DFT (r2SCAN) gives Y$_{5}$PtAu$_{4}$ [P4/mmm] a mean atomic volume of 22.7 Å3/atom. WC gives MnFeCu2Te4 [P-42m] (remark: not the ground state) a mean atomic volume of 23.1 Å3/atom. MACE-MPA-0 (machine-learned potential) predicts that MgTm [Pm$\bar{3}$m] has a mean atomic volume of 26.5 Å3/atom. Measurements on it find a volume of 25.47 Å³/atom (diffraction). r2SCAN+D3(BJ)-ATM gives Al5S8 [F-43m] a mean atomic volume of 18.3 Å3/atom. hybrid DFT (HSE06) predicts that Sr2UCoO6 [Fm-3m] has a mean atomic volume of 13.7 Å3/atom. DFT (r2SCAN) gives marrite (AgPbAsS$_{3}$) a mean atomic volume of 23.7 Å3/atom. Experimentally, it has a volume of 22.90 Å³/atom (diffraction). DFT (r2SCAN) gives copper molybdate-III [P$\bar{1}$] (remark: not the ground state) a mean atomic volume of 11.1 Å3/atom. In experiments on it, the volume is 11.13 Å³/atom (diffraction). SevenNet-l3i5 (machine-learned potential) predicts that SrCa$_{2}$Ni$_{9}$ [R$\bar{3}$m] has a mean atomic volume of 14.9 Å3/atom. DFT-PBEsol gives Nb$_{2}$RuSi$_{2}$ [P4/mbm] a mean atomic volume of 14.9 Å3/atom. DFT (r2SCAN) gives KHBr$_{2}$ [P6$_{3}$/mmc] a mean atomic volume of 36.4 Å3/atom. DFT (r2SCAN) predicts that V$_{2}$Pd$_{2}$C [R$\bar{3}$m] has a mean atomic volume of 12.4 Å3/atom. DFT-PBEsol gives Sn$_{3}$Te$_{2}$S$_{2}$ [P$\bar{1}$] a mean atomic volume of 28.4 Å3/atom. GAM gives Sn₄Pb₂TeSSe₄ [#65] a mean atomic volume of 31.7 Å3/atom. MACE-MPA-0 (machine-learned potential) gives AlB2-type hafnium diboride [P6/mmm] a mean atomic volume of 10.0 Å3/atom. In experiments on it, the volume is 9.90 Å³/atom (diffraction). DFT (r2SCAN) predicts that Nb$_{4}$VC$_{5}$ [C2/m] has a mean atomic volume of 10.9 Å3/atom. SevenNet-l3i5 (machine-learned potential) gives thortveitite-type scandium disilicate a mean atomic volume of 11.8 Å3/atom. Experiment gives Sc2Si2O7 (C2/m) a volume of 11.47 Å³/atom (diffraction). r2SCAN+D3(BJ) predicts that Ga$_{6}$Te$_{4}$SeS [Cm] has a mean atomic volume of 28.2 Å3/atom. DFT (r2SCAN) predicts that BiSbOS$_{2}$ [Cm] has a mean atomic volume of 23.3 Å3/atom. vdW-DF-cx gives Pd$_{2}$Zn$_{3}$Al$_{2}$ [C2/m] a mean atomic volume of 14.2 Å3/atom. DFT-PBEsol predicts that Y$_{4}$Cd$_{4}$Al$_{3}$Ga [Imm2] has a mean atomic volume of 22.0 Å3/atom. MACE-MPA-0 (machine-learned potential) predicts that ZrCo2P2 [I4/mmm] has a mean atomic volume of 12.7 Å3/atom. rVV10 predicts that YHBrI [P6$_{3}$mc] has a mean atomic volume of 24.6 Å3/atom. MACE-MPA-0 (machine-learned potential) gives Ca$_{3}$Ni$_{7}$SiGe [R3m] a mean atomic volume of 15.3 Å3/atom. DFT (LDA) gives tetragonal lead titanate a mean atomic volume of 12.1 Å3/atom. In experiments on PbTiO3 (P4mm), the volume is 12.62 Å³/atom (298 K, diffraction).